Simulation summary

SC16 gallium(III) arsenide (space group Pa-3) by GFN1-xTB (tight binding) -> volume 22 Å^3/atom; vs observed: GaAs (F-43m): volume 22.59 Å³/atom (diffraction)